Simulation summary

## rutile TiO2 (P42/mnm), at 7.5 GPa
LDA results
cell volume per atom: 9.8 Å³/atom
measured: TiO2 (P42/mnm) at ambient pressure: volume = 10.39 Å³/atom (diffraction)

## ordered PbS$_{0.8}$Se$_{0.2}$ (I4/mmm), P = 3 GPa
PBE results
cell volume per atom: 26.3 Å³/atom

## Al1 As6 Ga2 In3 (P3m1)
r²SCAN results
cell volume per atom: 25.6 Å³/atom

## ordered MnTe$_{0.5}$Se$_{0.5}$ (R$\bar{3}$m)
PET-OMat-S (machine-learned potential) results
cell volume per atom: 21.6 Å³/atom

## Be1 S2 Zn1 (P3m1)
PBE results
cell volume per atom: 17.3 Å³/atom

## LiBiO3 (R3c)
PBEsol results
cell volume per atom: 11.6 Å³/atom

## Au2 Sc1 (I4/mmm)
PBE results
cell volume per atom: 18.7 Å³/atom

## Fe3Co (Imm2)
PBEsol results
remark: doubtful
cell volume per atom: 9.8 Å³/atom

## Co1 Cs1 F6 Tl1 (Imma)
PBE+U results
cell volume per atom: 18.9 Å³/atom

## Co3 Ge2 Se2 (R$\bar{3}$m)
PET-OMat-S (machine-learned potential) results
cell volume per atom: 15.1 Å³/atom

## In1 Li1 O1 Te1 (Pmm2), (001) plane strained biaxially by -0.75%
PBEsol results
cell volume per atom: 21.3 Å³/atom

## Sn1 Ti2 Zn1 (Pmmm), P = 3 GPa
PBEsol results
cell volume per atom: 16.3 Å³/atom

## Al2 Bi1 Lu1 O6 (Fm$\bar{3}$m), P = 3 GPa
PBE results
cell volume per atom: 10.4 Å³/atom

## Al8P3As5 (Cm), Cm order with 54% unlike pairs
GFN1-xTB (tight binding) results
cell volume per atom: 21.5 Å³/atom

## Be1 S4 Zn3 (P3m1), (11$\bar{2}$0) plane strained biaxially by +1%
PBEsol results
cell volume per atom: 18.2 Å³/atom

## P1 Sb1 Sn1 Zn1 (I2$_1$2$_1$2$_1$)
SevenNet-l3i5 (machine-learned potential) results
cell volume per atom: 27.7 Å³/atom

## Cu3Au-type TiZn$_3$
WC results
cell volume per atom: 14.3 Å³/atom
measured: volume = 15.20 Å³/atom (diffraction)

## Co1 Ni2 Pd1 (F$\bar{4}$3m)
r²SCAN results
cell volume per atom: 12.1 Å³/atom

## O8 Ti3 W1 (C2/m), (001) plane strained biaxially by +2%
r²SCAN results
cell volume per atom: 10.9 Å³/atom

## LN (LiNbO$_3$) (P4/mbm)
LDA results
cell volume per atom: 11.0 Å³/atom
measured: LiNbO3 (R3c): volume = 10.55 Å³/atom (diffraction)

## As2 Ge1 O1 Si1 (P2$_1$)
r²SCAN results
cell volume per atom: 21.0 Å³/atom

## ordered Zr$_{0.2}$Ti$_{0.8}$N (R$\bar{3}$m), (0001) plane strained biaxially by +1.6%
LDA results
cell volume per atom: 9.8 Å³/atom

## Ge4 Pd1 Pt3 (Pm), uniaxial strain ε = -1% along [010]
PET-OMAD-S (machine-learned potential) results
cell volume per atom: 16.0 Å³/atom

## Mo1 N3 Ti1 Zr1 (P3m1)
PBEsol results
cell volume per atom: 10.3 Å³/atom